When SrZn2Y (Fm-3m) is calculated with DFT-PBEsol, the ΔH<sub>f</sub> is -0.17 eV per atom.

We ran DFT-r2SCAN on BaGeInZn<sub>2</sub> (Imm2, no. 44) and found that its electronic density of states near the Fermi level (within about 0.2 eV) is 0.243 states/eV per atom, its direction-averaged Drude plasma frequency is 3.874 eV and its bulk resistivity × MFP, directional mean is 26.52 10⁻¹⁶ Ω m².

When face-centered tetragonal indium (+3% biaxial strain in the (100) plane) is calculated with rev-vdW-DF2, the electronic density of states near the Fermi level (within about 0.2 eV) is 0.470 states/eV per atom, the mean Fermi velocity ⟨v<sub>F</sub>⟩ is 14.24 10⁵ m/s, the direction-averaged Drude plasma frequency is 9.857 eV, the bulk resistivity × MFP, directional mean is 7.562 10⁻¹⁶ Ω m² and the mean in-plane stress σ<sub>∥</sub> (positive = tensile) is 1.725 GPa. When unstrained In (I4/mmm) is measured, the plasma energy is 10.9 eV (unrestricted Drude plus two-Lorentz fit).

We ran r2SCAN+D3(BJ) on GeInS<sub>3</sub> (C2/m, no. 12) and found that its ΔH<sub>f</sub> is -0.56 eV per atom.

When NaIrF6 (R-3) (+3% uniaxial strain along [1-100]) is calculated with DFT-r2SCAN (remark: doubtful: the cells may be in different spin or electronic states, so their differences needn't come from the stated change), the shortest bond length from F to its first coordination sphere is 1.879 Å and the maximum first-shell bond length around fluorine is 1.905 Å.

When Cs<sub>2</sub>HgNa<sub>2</sub>Sb<sub>2</sub> (R-3m, no. 166) is calculated with DFT-r2SCAN (remark: doubtful), the hole conductivity effective mass (directional harmonic mean) is 0.903 m0.

When Ag<sub>2</sub>Br<sub>3</sub>INa<sub>2</sub> (C2, no. 5) is calculated with r2SCAN+D3(BJ)-ATM, the effective mass of electrons is 0.34 m0.

We ran MVS on Pt2Al3 (P-3m1) and found that its electronic density of states near the Fermi level (within about 0.2 eV) is 0.164 states/eV per atom.

We ran DFT-r2SCAN on NiPt<sub>3</sub>Sb<sub>4</sub>Sc<sub>4</sub> (P-43m, no. 215) and found that its aggregate compressional wave velocity V<sub>P</sub> is 4.838 km/s, its S-wave velocity of the polycrystalline material is 2.683 km/s and its Debye temperature from elastic constants is 323.6 K.

When AuRhS2 (R-3m) is calculated with RPA@r2SCAN (remark: doubtful: it includes the strain energy of another functional's geometry), the ΔH<sub>f</sub> is -0.47 eV per atom.

When FeB (iron monoboride) (Cmcm, no. 63) (+2.25% shear strain between [100] and [001]) is calculated with DFT-PBEsol, the computed band gap is 0.00 eV. As measured, unstrained FeB (Pnma) has a band gap of 0 eV (a metal, no gap).

We ran PET-OMAD-S (machine-learned potential) on AlBAsSb (R3m) (remark: without LO-TO splitting) and found that its ω<sub>max</sub>(Γ) is 541 cm^-1.

When F<sub>6</sub>NO<sub>2</sub>V (Cmmm, no. 65) is calculated with vdW-DF2, the volume is 11.9 Å³ per atom.

We ran optB88-vdW on Hf<sub>2</sub>S<sub>2</sub>Se<sub>4</sub>Zr (P-3m1, no. 164) (remark: doubtful: the gap is so narrow that the bands may be inverted) and found that its effective mass of electrons is 0.46 m0.

When CuNb<sub>2</sub>Sb<sub>3</sub> (P-4m2, no. 115) (-0.75% uniaxial strain along [001]) is calculated with DFT-HSE06 (remark: without LO-TO splitting), the ω<sub>max</sub>(Γ) is 235 cm^-1.

When wolframite-type magnesium tungstate (-1% biaxial strain in the (001) plane) is calculated with r2SCANh, the computed band gap is 4.72 eV. As measured, unstrained MgWO4 (wolframite, monoclinic, P2/c) has a band gap of 4.06 eV.

We ran MACE-MPA-0 (machine-learned potential) on AlAuOSe (Cmme, no. 67) and found that its lowest q = 0 optical phonon frequency ν<sub>opt</sub> (minus sign if imaginary) is -102.3 cm^-1.

When AlCaLa<sub>2</sub> (P4/mmm, no. 123) is calculated with DFT-HSE06, the computed band gap is 0.00 eV.

We ran DFT-PBEsol on BAl3P3Sb (Amm2) and found that its ΔH<sub>f</sub> is -0.28 eV per atom.

When GeSiTi (P4/mmm, no. 123) (on the lattice of WGeSi) is calculated with LAK, the electronic density of states near the Fermi level (within about 0.2 eV) is 0.748 states/eV per atom.

We ran DFT-PBEsol on wurtzite-derived MoN<sub>4</sub>Zn<sub>3</sub> (-3% biaxial strain in the (001) plane, other dimensions held) and found that its static dielectric constant is 13.3.

When CdGa<sub>2</sub>O<sub>4</sub> (cadmium gallate) (Imma, no. 74) is calculated with DFT-PBEsol, the volume is 11.4 Å³ per atom.

When Pd<sub>5</sub>Sn (C2/m, no. 12) (-1.5% biaxial strain in the (010) plane) is calculated with HSE12s, the computed band gap is 0.00 eV.

When Mg2AuCu (Fm-3m) is calculated with MACE-MPA-0 (machine-learned potential), the isotropic shear modulus μ (Hill approximation) is 29.29 GPa, the VRH Young's modulus is 77.36 GPa, the elastic constant C<sub>11</sub> is 88.04 GPa, the elastic constant C<sub>12</sub> is 63.77 GPa, the elastic constant C<sub>44</sub> is 52.08 GPa and the Voigt-Reuss-Hill Poisson ratio ν<sub>VRH</sub> is 0.321.

We ran DFT-PBEsol on Cd<sub>4</sub>SnTe<sub>5</sub> (Imm2, no. 44) and found that its volume is 36.1 Å³ per atom.

When ordered Hf<sub>0.5</sub>Zr<sub>1.5</sub>Zn (P4mm, no. 99) is calculated with DFT-r2SCAN, the electronic density of states near the Fermi level (within about 0.2 eV) is 0.838 states/eV per atom, the direction-averaged Drude plasma frequency is 3.853 eV, the ħω_p,ab is 4.267 eV, the Drude plasma frequency for light polarized along c is 2.850 eV, the bulk resistivity × MFP, directional mean is 13.49 10⁻¹⁶ Ω m² and the basal-plane ρλ is 11.15 10⁻¹⁶ Ω m².

We ran MS-PBEl on LiNaAg2Se2 (P-3m1) and found that its volume is 20.9 Å³ per atom.

When Ba2PdGa (R3m) is calculated with WC, the electronic density of states near the Fermi level (within about 0.2 eV) is 1.051 states/eV per atom and the mean Fermi velocity ⟨v<sub>F</sub>⟩ is 2.970 10⁵ m/s.

When Nb3B4 (Immm) is calculated with DFT-r2SCAN, the unit cell dimension a is 3.145 Å, the unit-cell parameter b is 3.303 Å, the cell parameter along the c axis is 14.09 Å, the ρ is 7.304 g/cm^3, the average distance from each atom to its closest neighbor is 2.071 Å and the shortest bond length from B to its first coordination sphere is 1.809 Å. Experimentally, it has a = 3.137, b = 3.305, c = 14.82 Å (diffraction, on the paper's own axes) and a density of 7.277 g/cm³ (X-ray density).

We ran PET-OMAD-S (machine-learned potential) on Pb4CdSTe4 (R3m) and found that its compression modulus is 44 GPa.

We ran PET-OMat-S (machine-learned potential) on NiPY (P6<sub>3</sub>/mmc, no. 194) (remark: without LO-TO splitting) and found that its ω<sub>max</sub>(Γ) is 344 cm^-1.

We ran PET-OMat-S+D3(BJ) (machine-learned potential) on BeMg<sub>3</sub>S<sub>4</sub> (P-43m, no. 215) and found that its volume is 19.9 Å³ per atom.